cobalt aluminum silicide CoAlSi (Pnma)
functional: DFT-r2SCAN
average volume per atom: 12.5 Å³ per atom

Ni2MnTeO6 (R3)
functional: DFT-r2SCAN
largest atom-resolved magnetic moment: 4.02 μ_B
volume magnetization μ_0M: 0.11 T
ferromagnetic stabilization energy relative to the lowest competing magnetic order: -50 meV per magnetic atom

NaLi2BeAlS4 (P21), NSP calculation
functional: r²SCANh
E_f: -1.40 eV per atom

Rh6IrB3 (P63mc)
functional: DFT-r2SCAN
density: 12.02 g cm⁻³
energy relative to the most stable decomposition products: 40 meV per atom
E_coh per atom: 6.08 eV per atom
density of states at the Fermi energy: 0.86 per eV per atom

manganese oxide MnO2 (Pa-3)
functional: r²SCAN+U
average volume per atom: 8.6 Å³ per atom
observed: MnO2 (P42/mnm): volume = 9.25 Å³/atom (diffraction)

LuAlTeO6 (P312)
functional: DFT-HSE06
E_f: -2.42 eV per atom

Fe3BO6 (Pnma)
functional: r²SCAN+U
B_0: 197 GPa

La2AlO3N (Cmcm), NSP calculation
functional: r²SCANh
E_f: -3.07 eV per atom

potassium mercury indium oxide K3Hg2In3O8 (P-1)
functional: DFT-r2SCAN
average volume per atom: 15.7 Å³ per atom

cesium sodium lutetium fluoride Cs2NaLuF6 (Fm-3m)
functional: DFT-HSE06
computed E_gap: 9.17 eV

LiMgAs (F-43m)
functional: DFT-PBEsol
average volume per atom: 19.4 Å³ per atom

Na2Mn(SO4)F2 (P-1)
functional: DFT-r2SCAN
energy relative to the most stable decomposition products: 8 meV per atom

lithium tungsten oxide Li2WO4 (C2)
functional: DFT-r2SCAN
computed min. direct gap: 5.36 eV

NO (Cmcm)
functional: r²SCAN+D4
E_f: 0.32 eV per atom

K2Se3 (Cmc21)
functional: r²SCAN+rVV10
average volume per atom: 29.9 Å³ per atom
observed: volume = 30.89 Å³/atom (diffraction)

Li2Ni4TeO8 (I4/mmm)
functional: r²SCAN+U
E_f: -1.45 eV per atom

zinc ruthenium oxide ZnRu2O4 (Fd-3m), u: 5.0, double counting: following, kelvin: 600
functional: PBEsol+DMFT at 600 K with U = 5 eV
minimum of the magnetic-ion character at the VBM and at the CBM (DMFT, 0 if gapless or if the gap is set by a wide band): 0.0 %

HfTi2Al intermetallic (P4/mmm)
functional: DFT-r2SCAN
magnetic moment: 0.00 Bohr magnetons per atom

BaBiO2Cl (P21/m), NSP calculation
functional: r²SCAN+rVV10
average volume per atom: 23.8 Å³ per atom

cesium silver selenide CsAg3Se2 (P-3m1)
functional: DFT-HSE06
computed E_gap: 2.94 eV

strontium zinc bismuth fluoride SrZnBiF (P4/nmm)
functional: DFT-r2SCAN
average volume per atom: 22.8 Å³ per atom

sodium magnesium niobium oxide NaMgNbO4 (Imma)
functional: DFT-r2SCAN
density: 3.91 g cm⁻³
energy relative to the most stable decomposition products: 101 meV per atom
E_coh per atom: 5.65 eV per atom

manganese tin antimonide Mn2SnSb (P63/mmc)
functional: DFT-r2SCAN
density: 6.78 g cm⁻³
E_coh per atom: 3.13 eV per atom
density of states at the Fermi energy: 0.317 per eV per atom

AcBC2N2 (R-3m)
functional: DFT-r2SCAN
E_f: -0.35 eV per atom